Computed values

formula; symmetry; case; functional; remark; result; lab value
KAuS; Cmcm; -; DFT-r2SCAN; -; volume 27.6 Å³/atom; volume = 26.89 Å³/atom (diffraction)
LiCuGa2Se4; I-4; -; r²SCANh; -; formation energy -0.86 eV/atom; -
Ba2CoO3I; Cmcm; -; r²SCAN+U+rVV10; -; "density 5.82 g/cm³; energy above competing phases -17 meV/atom"; -
Mg3O(BO3)Br; R3m; -; DFT-PBE; -; net magnetic moment 0.00 μB/atom; -
MnMoBr6; P312; -; r²SCAN+U+rVV10; -; "largest atomic moment 4.32 μB; magnetisation 0.37 T; size of the spin polarisation at Fermi level 100 %; lead of parallel spins over the best other order 26.1 meV per magnetic atom"; -
CsMnF4; R-3; -; DFT-PBE; -; "density 3.53 g/cm³; energy above competing phases 44 meV/atom; cohesive energy 4.15 eV/atom"; -
Cu5ScSe4; I-4; -; r²SCAN+rVV10; -; net magnetic moment 0.00 μB/atom; -
Tl2Pb3Se4; P-3m1; -; DFT-r2SCAN; -; formation energy -0.60 eV/atom; -
CuPN2; I-42d; -; DFT-r2SCAN; -; volume 9.6 Å³/atom; -
PtPoO4; P21/m; -; r²SCAN+rVV10; -; net magnetic moment 0.00 μB/atom; -
LaBi3O4Te2; Cmcm; -; r²SCAN+D4; -; formation energy -1.58 eV/atom; -
Lu2BiO3F3; Cm; -; DFT-HSE06; -; calculated band gap 5.03 eV; -
Cs2LiCr3F10; C2/m; -; r²SCAN+U; the magnetic order is undecided; lead of parallel spins over the best other order -103.6 meV per magnetic atom; -
Hg2NiWO6; R3; -; DFT-r2SCAN; -; "density 8.60 g/cm³; energy above competing phases 182 meV/atom; cohesive energy 4.23 eV/atom"; -
CsIn3As2Te2; I-4m2; -; DFT-HSE06; -; calculated band gap 0.95 eV; -
Rb2Mn5O9; P-3m1; -; r²SCAN+U; -; formation energy -1.93 eV/atom; -
La2FeWN5; P4/mmm; -; DFT-r2SCAN; -; formation energy -1.06 eV/atom; -
TiFeBN; Cmcm; -; DFT-r2SCAN; -; bulk modulus 281 GPa; -
KMn3O6; P21/c; -; r²SCAN+U; -; bulk modulus 60 GPa; -
K3La3Sb4; I-43d; -; r²SCAN+rVV10; -; volume 40.8 Å³/atom; -
CsRh3PbTe2; R-3m; -; DFT-r2SCAN; -; volume 31.6 Å³/atom; -
BaSF; C2/m; -; r²SCAN+rVV10; -; "density 4.67 g/cm³; energy above competing phases -26 meV/atom; cohesive energy 5.05 eV/atom"; -
Ba5Te3F4; P4/mmm; -; DFT-r2SCAN; -; formation energy -3.13 eV/atom; -
Na3B5O9; P1; -; DFT-r2SCAN; -; net magnetic moment 0.00 μB/atom; -
Sr2LuTa3O11; P63/m; -; DFT-HSE06; -; calculated band gap 5.56 eV; -
K2As3; Fmmm; -; DFT-HSE06; -; calculated least direct gap 0.92 eV; -
Ba2Mg(CO3)2(C2O4); P-1; -; PBE0; -; formation energy -2.08 eV/atom; -
Sr2Mn(PO4)(P2O7); P21/c; -; r²SCAN+U; -; "density 3.85 g/cm³; energy above competing phases -7 meV/atom"; -
CsTaTeO6; Imma; -; DFT-HSE06; -; calculated band gap 4.06 eV; -
CuCrSe2; R3m; -; DFT-r2SCAN; -; calculated band gap 0.18 eV; -
ordered RhPt2Ge0.5Si0.5; Cm; no spin; DFT-r2SCAN; -; calculated band gap 0.00 eV; -
La2MgNiO6; R-3; -; r²SCAN+U; -; formation energy -2.83 eV/atom; -